Computed values

Q: What does PBE+D3(BJ) give for substitutional chromium on the bismuth site (site 1 of 2) in Bi2 Se3 [Pnma, #62] (6.25% Cr)?
A: The net μ$_{spin}$ per cell is 2.999 μB and the maximum local spin moment is 2.943 μB.

Task: estimate the PBEsol result for the (11-20) surface of MgCdTe2 [P3m1] (9.1 Å film).
Answer: surface energy σ 0.28 J m⁻²

Q: What does r²SCAN+D3(BJ) give for SnGeBi4Se8 [Cm]?
A: The lattice parameter a is 26.98 angstrom, the b-axis length is 4.106 angstrom, the cell parameter along the c axis is 7.114 angstrom, the density ρ is 7.019 g/cm^3, the ⟨d$_{NN}$⟩ is 2.819 angstrom and the lattice angle β of the conventional cell is 95.05 °.

Q: What does r2SCAN give for ordered AlTa$_{0.5}$Nb$_{0.5}$O$_4$ [Cm, #8]?
A: The conduction-band effective mass is 2.79 m_e.

Task: estimate the HSEsol result for the (11-20) surface of Hg2ZnS2Se [P3m1] (8.3 Å film).
Answer: computed E$_g$ 1.73 eV

Q: What does r2SCAN give for the rutile VO$_2$ (001) surface [P4$_2$/mnm, #136] (4.3 Å film)?
A: The magnetic moment per atom is 0.11 μB/atom.

Task: estimate the r2SCAN result for the (110) surface of SnGeSe2 [Cmc21] (8.3 Å film).
Answer: ⟨d$_{NN}$⟩ 2.604 angstrom, slab thickness between the outermost nuclei 8.551 angstrom and shortest interatomic distance d$_{min}$ 2.515 angstrom

Q: What does rev-vdW-DF2 give for a sheet of PtTe [R-3m] (3 layers)?
A: The vacuum work function is 4.78 eV.

Q: What does HSEsol give for a 2D slab of Hf1 S2 Se2 Sn1 [Pm, #6] (1 layer) (remark: doubtful: the run may have ended in a false, metastable or unconverged electronic or spin state)?
A: The computed E$_g$ is 0.00 eV.

Task: estimate the PBE result for ilmenite-type LiTaO$_3$.
Answer: cell volume per atom 11.6 Å³ per atom
In experiments on LiTaO3 (R3c), the volume is 10.57 Å³/atom (293 K, diffraction).

Task: estimate the rSCAN result for ordered GaP$_{0.4}$As$_{0.6}$ [Imm2, #44] (remark: doubtful: it includes the strain energy of another functional's geometry).
Answer: formation enthalpy -0.48 eV atom⁻¹

Task: estimate the PBEsol result for the N4 P1 Sc5 (001) surface [I4/m, #87] (9.5 Å film) (remark: doubtful: it includes the strain energy of another functional's geometry).
Answer: surface energy σ 0.78 J m⁻²

Q: What does PBE give for substitutional bismuth on the selenium site in Se1 Zn1 [I-4m2, #119] (under -1% of biaxial strain in the (001) plane, 1 in 16)?
A: The substitution energy is 2.99 eV.

Task: estimate the RPBE result for a neutral Si vacancy (site 3 of 5) in Sn3Si5 [R3m] (32-atom cell, Si-rich) (remark: doubtful: it includes the strain energy of another functional's geometry).
Answer: energy of formation 1.64 eV

Q: What does PBE give for the ordered Hf$_{0.75}$Zr$_{0.25}$N (100) surface [Imm2, #44] (7.9 Å film)?
A: The ⟨d$_{NN}$⟩ is 2.168 angstrom, the slab thickness between the outermost nuclei is 6.303 angstrom and the shortest interatomic distance d$_{min}$ is 2.066 angstrom.

Q: What does LDA give for ordered In$_{0.6}$Al$_{0.4}$P$_{0.8}$As$_{0.2}$ [R3m, #160]?
A: The elastic stiffness constant C$_{13}$ is 42.36 GPa, the elastic stiffness constant C$_{33}$ is 142.2 GPa and the elastic stiffness constant C$_{44}$ is 31.47 GPa.